Simulation summary

Task: estimate the PBE result for a Zn2CdO3(1 0 0) slab [#5] (film 5.1 angstroms in thickness).
Answer: CBM depth below vacuum 4.39 eV

Task: estimate the HSE06 result for a GaScY2N4(11-20) slab [#160] (film 6.6 angstroms in thickness).
Answer: CBM depth below vacuum 1.75 eV

Q: What does PBE give for a chalcopyrite copper gallium sulfide(1 1 0) slab [#122] (film 3.8 angstroms in thickness)?
A: The CBM depth below vacuum is 3.72 eV.

Q: What does r2SCAN+rVV10 give for a Zn2CaAs2(10-11) slab [#164] (film 9.7 angstroms in thickness)?
A: The CBM depth below vacuum is 3.88 eV.

Q: What does PBEsol give for the (11-20) surface of PbCdSeTe [R3m] (6.4 Å film)?
A: The CBM depth below vacuum is 3.38 eV.

Q: What does HSE06@PBE give for the (010) surface of GaAl2P2As [Imm2] (11.8 Å film)?
A: The CBM depth below vacuum is 3.98 eV.

Task: estimate the r²SCAN result for a CuPt-ordered GaInSb2(11-20) slab (film 4.5 angstroms in thickness).
Answer: CBM depth below vacuum 3.78 eV

Q: What does HSE06 give for the (010) surface of NbVO5 [Cm] (7.4 Å film)?
A: The CBM depth below vacuum is 4.62 eV.

When InSe (layered, R3m) is measured, the electron affinity is 4.45 eV (few layers).
Task: estimate the HSE06@PBE result for a sheet of ε-InSe [P-6m2] (2 layers).
Answer: CBM depth below vacuum 4.38 eV

Q: What does optB86b-vdW give for a sheet of WMoSe4 [Pmma] (1 layer)?
A: The CBM depth below vacuum is 3.85 eV.

Task: estimate the HSE06@PBE result for a CSi2N4(0 1 0) slab [#11] (film 6.9 angstroms in thickness).
Answer: CBM depth below vacuum 3.89 eV

Task: estimate the LDA result for the (11-20) facet of RbAsF6 (rubidium hexafluoroarsenate) [#148] (film 7.6 angstroms in thickness).
Answer: CBM depth below vacuum 4.03 eV

Task: estimate the PBEsol result for neutral Se_S (site 3 of 3) in a sheet of W2S3Se (36 atoms per supercell) (remark: doubtful).
Answer: CBM depth below vacuum 3.52 eV

Q: What does vdW-DF-cx give for an atomically thin sheet of ZrHfS4 [#12] (2-layer stack)?
A: The CBM depth below vacuum is 5.36 eV.

Task: estimate the PBE result for a (10-10)-cut slab of MgTe (magnesium telluride) (ca. 7 Å thick, outermost tellurium exchanged for selenium).
Answer: CBM depth below vacuum 4.05 eV

Task: estimate the HSE06@PBE result for the (010) surface of GaAl2As2P [Cm] (8.0 Å film).
Answer: CBM depth below vacuum 3.86 eV

Task: estimate the PBE result for a SnSiO4(0 1 0) slab [#65] (film 9.8 angstroms in thickness).
Answer: CBM depth below vacuum 5.79 eV

Experiment gives GeSe (Pnma) an electron affinity of 4.27 eV (ionisation energy less the band gap).
Task: estimate the rev-vdW-DF2 result for an atomically thin sheet of alpha-germanium selenide [#62] (4-layer stack).
Answer: CBM depth below vacuum 3.92 eV

Task: estimate the optB88-vdW result for an AlGa4P2As3(11-20) slab [#160] (film 5.9 angstroms in thickness).
Answer: CBM depth below vacuum 5.03 eV

Task: estimate the PBEsol result for a Ga2In2As3Sb(11-20) slab [#160] (film 10.6 angstroms in thickness).
Answer: CBM depth below vacuum 4.16 eV

Q: What does PBEsol give for a sodium sulphate-V(0 1 0) slab (film 9.8 angstroms in thickness)?
A: The CBM depth below vacuum is 2.11 eV.

Q: What does revTPSS give for an atomically thin sheet of CaMg2Cl6?
A: The CBM depth below vacuum is 2.48 eV.

Task: estimate the PBE+D3(BJ) result for an atomically thin sheet of BiSbSe3 [#160] (1 layer thick) (remark: doubtful).
Answer: CBM depth below vacuum 4.88 eV

Q: What does r2SCAN+rVV10 give for an atomically thin sheet of GeSb2SeTe3 [#160] (2-layer stack) (remark: doubtful)?
A: The CBM depth below vacuum is 5.15 eV.

Q: What does PBEsol give for the (10-10) surface of GaAl5N6 [P31m] (4.7 Å film)?
A: The CBM depth below vacuum is 3.54 eV.

Experimentally, HfO2 (phase not stated) has an electron affinity of 2.5 eV.
Task: estimate the PBEsol result for the (010) surface of HfO2 [Pca21] (5.0 Å film).
Answer: CBM depth below vacuum 3.79 eV

Experiment gives CdSe (hexagonal, P63mc) an electron affinity of 4.95 eV.
Q: What does HSE06@PBE give for a wurtzite cadmium selenide(11-20) slab (film 8.6 angstroms in thickness)?
A: The CBM depth below vacuum is 4.03 eV.

Task: estimate the PBE result for the (11-20) facet of Sc2O3 (scandia) [#148] (film 10.7 angstroms in thickness).
Answer: CBM depth below vacuum 2.55 eV

Task: estimate the BLYP result for a SiSn(0 1 0) slab [#44] (8.4 Å layer with hydrogen surface passivation).
Answer: CBM depth below vacuum 3.64 eV

Q: What does PBE give for a tetragonal potassium hydrogen difluoride(1 0 0) slab (film 10.9 angstroms in thickness)?
A: The CBM depth below vacuum is 0.79 eV.

Q: What does PBE give for a ZnBeO2(1 1 0) slab [#122] (film 6.1 angstroms in thickness)?
A: The CBM depth below vacuum is 3.59 eV.

Task: estimate the HSE06@PBE result for an atomically thin sheet of alpha-lead(II) oxide (2-layer stack).
Answer: CBM depth below vacuum 2.16 eV